Simulation summary

Sr3CaO4 (strontium calcium oxide) in Cmmm, #65 / r2SCAN shifted to the HSE06 gap / absorption threshold for vertical transitions at α = 1 μm⁻¹: 4.92 eV / calculated onset–gap separation (E_onset − E_gap): 0.11 eV / absorption threshold for vertical transitions at α = 10 μm⁻¹: 5.32 eV / optical absorption coefficient for vertical transitions at a wavelength of 589 nm: 0.00 per μm / theoretical maximum power conversion efficiency of a 0.5 μm thick solar cell from direct absorption: 0.0 %
Ag4TeSe in Amm2, #38 / r2SCAN / real part of the dielectric function at 633 nm: 8.6 / ε2 at 633 nm: 7.5
Gd4GaSbS9 in Aea2 / r2SCAN / average volume per atom: 23 Å^3/atom; vs measured: volume 22.16 Å³/atom (293 K, diffraction)
orthorhombic In2Mo3O12 / HSE06 / calculated min. direct gap: 5.52 eV / calculated electronic band gap Eg with SOC included: 5.50 eV